Calculations on triclinic copper tungstate (P-1) with r²SCAN yield a net spin moment of 0.0 Bohr magnetons per atom.
Calculations on ZnAu2F8 (P21/c) with r²SCAN yield a position of the strongest Raman peak of 593 cm^-1, an integrated intensity of the strongest Raman line as a percentage of the total of 56, a scattering efficiency of the strongest Raman line of 670 ×10⁻⁹ per cm per sr, a summed Raman efficiency ΣS_i (all peaks) of 1200 ×10⁻⁹ per cm per sr and an average electronic dielectric constant of 2.85.
With r²SCAN, we obtain for zinc-blende GaAs (F-43m) a static dielectric constant κ of 14. In the lab, it shows a static permittivity of 12.9 (4 K, infrared optical data).
With r²SCAN, we obtain for Sr2Fe2OSe2F2 (I4/mmm) (at 600 K) a median velocity of phonons carrying heat along the best-conducting direction of 1.8 km s⁻¹ and a median phonon lifetime (heat-carrying modes, κ_max direction) of 2.0 ps.
With r2SCAN + SOC, we obtain for holes in BaTl2 (P63/mmc) (remark: The undoped crystal's own electrons and holes change the coefficient by 10 μV/K or more up to 10²⁰ per cm³ at 300 K, up to 10²⁰ at 600 K and up to 10²¹ at 900 K, and the second set's often at heavier doping and lower temperature too. Those values, of which some even have their sign reversed, hang on the overlap, and on giving electrons and holes the same relaxation time. r2SCAN can close a real gap. HSE06 gives these bands no gap) a Seebeck coefficient at 600 K and a carrier concentration of 1e+18 cm⁻³ of -27 μV/K, a Seebeck coefficient at 600 K and a carrier concentration of 1e+19 cm⁻³ of -26 μV/K, a Seebeck coefficient at 600 K and a carrier concentration of 1e+20 cm⁻³ of -11 μV/K and a Seebeck coefficient at 600 K and a carrier concentration of 1e+21 cm⁻³ of 22 μV/K.
Calculations on Sr3CaTe4 (Cmmm) with r2SCAN+rVV10 yield a hull distance of 8 meV atom⁻¹, a cohesive energy Ec of 4.26 eV atom⁻¹, a density of 4.72 g/cm3 and a DFT+SOC formation energy of -1.995 eV atom⁻¹.
With r²SCAN, we obtain for moganite (silica) a cell volume per atom of 13 Å³/atom. In the lab, SiO2 (C2/c) shows a volume of 12.67 Å³/atom (298 K, diffraction).
With r2SCAN + SOC, we obtain for holes in YNiBC (P4/nmm) (remark: The undoped crystal's own electrons and holes change the coefficient by 10 μV/K or more up to 10²¹ per cm³ at 300 K, up to 10²¹ at 600 K and up to 10²¹ at 900 K, and the second set's often at heavier doping and lower temperature too. Those values, of which some even have their sign reversed, hang on the overlap, and on giving electrons and holes the same relaxation time. r2SCAN can close a real gap. HSE06 gives these bands no gap) a Seebeck coefficient at 300 K and a carrier concentration of 1e+18 cm⁻³ of -5 μV/K, a Seebeck coefficient at 300 K and a carrier concentration of 1e+19 cm⁻³ of -5 μV/K, a Seebeck coefficient at 300 K and a carrier concentration of 1e+20 cm⁻³ of -5 μV/K and a Seebeck coefficient at 300 K and a carrier concentration of 1e+21 cm⁻³ of -5 μV/K.
With HSE06 + SOC, we obtain for WMo2S6 (P3m1) a Seebeck coefficient S (undoped, DOS scattering, 900 K) of 483 μV/K.
Calculations on holes in ordered Sr3.5Ca0.5PdO6 (R32) with r2SCAN + SOC yield a largest ratio of power factor to scattering time at 300 K of 6.7 ×10¹⁰ W/(m K² s), a largest ratio of power factor to scattering time at 600 K of 13 ×10¹⁰ W/(m K² s) and a largest ratio of power factor to scattering time at 900 K of 16 ×10¹⁰ W/(m K² s).
With r²SCAN, we obtain for zincospiroffite (Zn2Te3O8) (at 300 K) a grain-interior phonon thermal conductivity parallel to a at 100 nm grain size of 1.7 W m-1 K-1, an intragrain lattice thermal conductivity along b for a grain size of 100 nm of 1.4 W m-1 K-1 and a lattice contribution to the thermal conductivity along c within one grain of size 100 nm of 1.7 W m-1 K-1.
With r²SCAN, we obtain for Cu2MgCr4S8 (R-3m) (at 300 K) a grain-interior phonon thermal conductivity parallel to a at 100 nm grain size of 2.1 W m-1 K-1, an intragrain lattice thermal conductivity along b for a grain size of 100 nm of 2.1 W m-1 K-1 and a lattice contribution to the thermal conductivity along c within one grain of size 100 nm of 1.9 W m-1 K-1.